| formula | symmetry | system | theory | remark | result | measured |
|---|---|---|---|---|---|---|
| AuGaGeSe₄ | I-4 | - | MACE-MPA-0 (machine-learned potential) | - | shear modulus (Hill average) 15.44 GPa; Young's modulus (Hill average) 40.07 GPa; elastic constant C11 45.89 GPa; elastic constant C12 23.88 GPa; elastic constant C13 27.76 GPa; elastic constant C33 46.61 GPa | - |
| Rb₂CdGeSe₄ | I-4 | - | PET-MAD-S 1.6 (machine-learned potential) | - | shear modulus (Hill average) 7.14 GPa; Young's modulus (Hill average) 19.49 GPa; elastic constant C11 54.91 GPa; elastic constant C12 20.13 GPa; elastic constant C13 16.41 GPa; elastic constant C33 22.81 GPa | - |
| TiRu₃ | Imm2 | - | PET-OMat-S (machine-learned potential) | - | shear modulus (Hill average) 52.81 GPa; Young's modulus (Hill average) 146.6 GPa; Poisson's ratio (Hill average) 0.388; longitudinal speed of sound in a polycrystal 5.315 km/s; transverse speed of sound in a polycrystal 2.272 km/s; elastic Debye temperature 315.3 K | - |
| fluorite-type MgF₂ | - | - | DFT-PBEsol | - | shear modulus (Hill average) 39.74 GPa; Young's modulus (Hill average) 106.8 GPa; elastic constant C11 281.9 GPa; elastic constant C12 30.29 GPa; elastic constant C44 13.53 GPa | MgF2 (P42/mnm): shear modulus 54.7 GPa (298 K, ultrasonic pulse superposition); MgF2 (tetragonal, P42/mnm): Young's modulus 138.5 GPa |
| Ti2FePt9 | P4/mmm | - | PET-OMat-S (machine-learned potential) | not the ground state | shear modulus (Hill average) 94.95 GPa; Young's modulus (Hill average) 248.9 GPa; elastic constant C11 307.4 GPa; elastic constant C12 178.8 GPa; elastic constant C13 175.6 GPa; elastic constant C33 300.5 GPa | - |
| Co₆Pd₂Sn₃Sb | Pmm2 | - | MACE-MPA-0 (machine-learned potential) | - | shear modulus (Hill average) 40.33 GPa; Young's modulus (Hill average) 107.8 GPa; Poisson's ratio (Hill average) 0.337; longitudinal speed of sound in a polycrystal 4.308 km/s; transverse speed of sound in a polycrystal 2.137 km/s; elastic Debye temperature 281.2 K | - |
| GaSb3P3As | Pm | - | PET-OMat-S (machine-learned potential) | - | shear modulus (Hill average) 18.08 GPa; Young's modulus (Hill average) 46.96 GPa; Poisson's ratio (Hill average) 0.299; longitudinal speed of sound in a polycrystal 3.446 km/s; transverse speed of sound in a polycrystal 1.847 km/s; elastic Debye temperature 214.1 K | - |
| La4Al3 | R-3 | - | PET-OMAD-S (machine-learned potential) | - | shear modulus (Hill average) 15.31 GPa; Young's modulus (Hill average) 41.59 GPa; elastic constant C11 85.00 GPa; elastic constant C12 38.65 GPa; elastic constant C13 22.50 GPa; elastic constant C33 102.5 GPa | - |
| BaRuO₄ | I4₁/amd | - | SevenNet-l3i5 (machine-learned potential) | - | shear modulus (Hill average) 14.09 GPa; Young's modulus (Hill average) 38.34 GPa; Poisson's ratio (Hill average) 0.360; longitudinal speed of sound in a polycrystal 3.903 km/s; transverse speed of sound in a polycrystal 1.823 km/s; elastic Debye temperature 226.1 K | - |
| ScPtAgAl | F-43m | - | MACE-MPA-0 (machine-learned potential) | - | shear modulus (Hill average) 24.08 GPa; Young's modulus (Hill average) 67.80 GPa; elastic constant C11 136.0 GPa; elastic constant C12 115.4 GPa; elastic constant C44 41.96 GPa; Poisson's ratio (Hill average) 0.408 | - |
| Mg₂Hg₂STe₃ | P3m1 | - | DFT-PBEsol | - | shear modulus (Hill average) 11.60 GPa; Young's modulus (Hill average) 31.81 GPa; elastic constant C11 56.82 GPa; elastic constant C12 35.79 GPa; elastic constant C13 29.46 GPa; elastic constant C33 68.74 GPa | - |
| CuSn₂ | Fm-3m | - | DFT-HSE06 | - | shear modulus (Hill average) 11.89 GPa; Young's modulus (Hill average) 33.68 GPa; elastic constant C11 104.5 GPa; elastic constant C12 47.60 GPa; elastic constant C44 6.02 GPa; Poisson's ratio (Hill average) 0.416 | - |
| Ca₂Al₂S₅ | P-3m1 | cell parameters taken from Ca₂Al₂Se₅ | PET-MAD-S 1.6+D3(BJ) (machine-learned potential) | - | shear modulus (Hill average) 13.56 GPa; Young's modulus (Hill average) 33.02 GPa; elastic constant C11 68.80 GPa; elastic constant C12 15.81 GPa; elastic constant C13 0.67 GPa; elastic constant C33 27.23 GPa | - |
| In₃AlNSb₃ | P3m1 | - | MACE-MPA-0 (machine-learned potential) | - | shear modulus (Hill average) 5.32 GPa; Young's modulus (Hill average) 15.38 GPa; elastic constant C11 54.26 GPa; elastic constant C12 53.18 GPa; elastic constant C13 31.21 GPa; elastic constant C33 79.47 GPa | - |
| Al₇PBi₂Sb₄ | R3m | - | PET-OMAD-S (machine-learned potential) | - | shear modulus (Hill average) 25.94 GPa; Young's modulus (Hill average) 66.37 GPa; elastic constant C11 88.04 GPa; elastic constant C12 32.21 GPa; elastic constant C13 28.36 GPa; elastic constant C33 97.51 GPa | - |
| LaNiO₆I | P312 | - | DFT-r2SCAN | - | shear modulus (Hill average) 52.11 GPa; Young's modulus (Hill average) 138.5 GPa; elastic constant C11 222.8 GPa; elastic constant C12 116.4 GPa; elastic constant C13 92.55 GPa; elastic constant C33 179.0 GPa | - |